Calculated properties

[rVV10] ZnGeSe₂ (P4mm): density of states within about 0.2 eV of the Fermi energy = 0.251 states/eV per atom, average Fermi velocity = 5.432 10⁵ m/s
[DFT (LDA)] Ti2ZrMoSi4 (Pm), +3.6% uniaxial strain along [100], other dimensions held: density of states within about 0.2 eV of the Fermi energy = 0.530 states/eV per atom, ΔE vs. the undeformed cell = 18.64 meV per atom, uniaxial stress (tension positive) = 10.69 GPa
[DFT-PBEsol] SnSiO4 (P2), -2.4% biaxial strain in the (100) plane: maximum distance from Si to its first-shell neighbors = 1.651 Å, lattice strain perpendicular to the (100) planes = 1.678 %
[DFT-PBEsol] HfVSe4 (R-3m): net magnetization = 0.32 μB per atom
[DFT-PBE] ZrGeO₄ (P2₁): CBM effective mass = 0.57 m_0
[optB88-vdW] Ti₃GeO₈ (P3m1), +2% biaxial strain in the (11-20) plane: calculated smallest direct gap = 3.284 eV
[DFT (LDA)] CdI2, sheet, +0.8% biaxial strain in its plane: IP = 6.54 eV
[DFT-PBEsol] Co₁₁Rh (Pmm2), at 10 GPa: net magnetization = 1.46 μB per atom
[rev-vdW-DF2] WS₂ (Pa3̄): bulk modulus K = 154 GPa; vs experiment: WS2 (P63/mmc): bulk modulus 61 GPa
[DFT-r2SCAN] GaBP₂ (R3m), +1% biaxial strain in the (0001) plane: ΔE vs. the undeformed cell = 2.369 meV per atom, direction-averaged in-plane stress σip (positive for tension) = 2.390 GPa
[DFT (LDA)] WTaS₂Se₂ (P6̄m2): density of states within about 0.2 eV of the Fermi energy = 0.434 states/eV per atom
[Stillinger-Weber (force field)] Hg3S2Se (P3m1), at 3 GPa: volume per atom = 24.9 Å^3/atom
[DFT-PBEsol] Nb₂TaAsO₁₀ (Pm), at 4 GPa (remark: doubtful: the gap is so narrow that the bands may be inverted): CBM effective mass = 0.80 m_0
[DFT-PBE] Mo₆WC₇ (P6̄m2), at 2 GPa: volume per atom = 10.4 Å^3/atom
[DFT-PBE] CoSi₃P₃ (P2₁): highest spin magnetic moment among all atomic sites = 0.000 μB
[DFT-r2SCAN] L12 LiAu₃ (remark: doubtful): density of states within about 0.2 eV of the Fermi energy = 0.259 states/eV per atom
[DFT (LDA)] WTiO₅ (I4mm): calculated band gap Eg = 0.63 eV
[DFT-r2SCAN] NbTaLi₂O₆ (R3̄) (remark: doubtful: it includes the strain energy of another functional's geometry): formation enthalpy = -2.90 eV/atom
[DFT-r2SCAN] TaNbC2 (P4/mmm), +1.5% uniaxial strain along [110], other dimensions held: lowest zone-centre optic mode frequency (negative when imaginary) = 170.0 cm^-1
[PET-OMat-S (machine-learned potential)] Ta3Nb5N8 (P3m1), -1.5% biaxial strain in the (0001) plane: ΔE vs. the undeformed cell = 11.71 meV per atom, direction-averaged in-plane stress σip (positive for tension) = -11.59 GPa
[DFT-PBE] Ti₂VHfO₈ (Cmmm), on the lattice of HfNbTi2O8: net magnetization = 0.08 μB per atom
[MACE-MPA-0 (machine-learned potential)] Sr2ScNbO6 (Amm2): bulk modulus K = 123 GPa
[rev-vdW-DF2] WSeTe, atomically thin sheet: lowest zone-centre optic mode frequency (negative when imaginary) = 135.4 cm^-1
[MACE-MPA-0 (machine-learned potential)] Cs₆OCl₄ (R3̄c): volume per atom = 40.8 Å^3/atom; vs experiment: volume 38.18 Å³/atom (diffraction)